Computed values

At the GGA-PBE level, SnC3O8 (C2/m) shows an average distance from the C site to its 6 nearest neighbors of 1.852 Å.
At the PET-OMat-S (machine-learned potential) level, Al4CuRu (P4/nmm) (under biaxial strain of -1% in the (001) plane) (remark: without LO-TO splitting) shows a highest phonon wavenumber at q = 0 (without LO–TO splitting) of 317 cm⁻¹.
At the GGA-PBEsol level, Ti2SnPb3O9 (P4/mmm) shows a V/N of 12.6 Å3/atom.
According to rigid-ion Morse (force field), Ti3SrBa2O9 (P3m1) (under biaxial strain of +1.5% in the (001) plane) (remark: doubtful) has a total energy per atom referenced to zero strain of 6.310 meV atom⁻¹ and an average in-plane stress (tensile positive) of 5.253 GPa.
According to MACE-MPA-0 (machine-learned potential), Nb2TaAsO10 (Pm) (remark: without LO-TO splitting) has a highest phonon wavenumber at q = 0 (without LO–TO splitting) of 849 cm⁻¹.
At the PET-OMAD-S (machine-learned potential) level, AlScN2 (R3m) shows a K0 of 163 GPa.
At the CHGNet 0.3.0 (machine-learned potential) level, Ga2PAs (P3m1) (under 1.5 GPa) shows a V/N of 21.6 Å3/atom.
According to GGA-PBE, RuCr2PdP4 (P-3m1) has a cell length a of 3.345 Å, a lattice constant c of 11.33 Å, a ρ of 6.585 g/cm^3, a mean nearest-neighbor separation of 2.360 Å, a min. P–1NN distance of 2.313 Å and a first-shell P bond distance (max.) of 2.612 Å.
According to GGA-PBE, ZrTiPb2O6 (P4mm) (remark: doubtful: it includes the strain energy of another functional's geometry) has a ΔEf of -2.36 eV per atom.
At the GGA-PBE level, SrHg2Si2 (Imm2) (+1.2% biaxial strain in the (001) plane) shows a cell length a of 4.110 Å, a unit-cell parameter b of 5.294 Å, a lattice constant c of 11.17 Å, a ρ of 7.445 g/cm^3, a mean nearest-neighbor separation of 2.719 Å and a min. Si–1NN distance of 2.460 Å.
Experiment gives WSi2 (I4/mmm) a highest zone-centre phonon of 450 cm⁻¹ (film, Raman scattering). At the PET-OMAD-S (machine-learned potential) level, tetragonal WSi2 (I4/mmm) (-2.4% uniaxial strain along [110]) (remark: without LO-TO splitting) shows a highest phonon wavenumber at q = 0 (without LO–TO splitting) of 424 cm⁻¹.
At the PET-OMat-S (machine-learned potential) level, a nanosheet of FeAlP2S6 (+2.4% uniaxial strain along the shortest lattice vector, other dimensions fixed) shows a total energy per atom referenced to zero strain of 4.117 meV atom⁻¹ and a 2D uniaxial stress σ (positive in tension) of 1.792 N/m.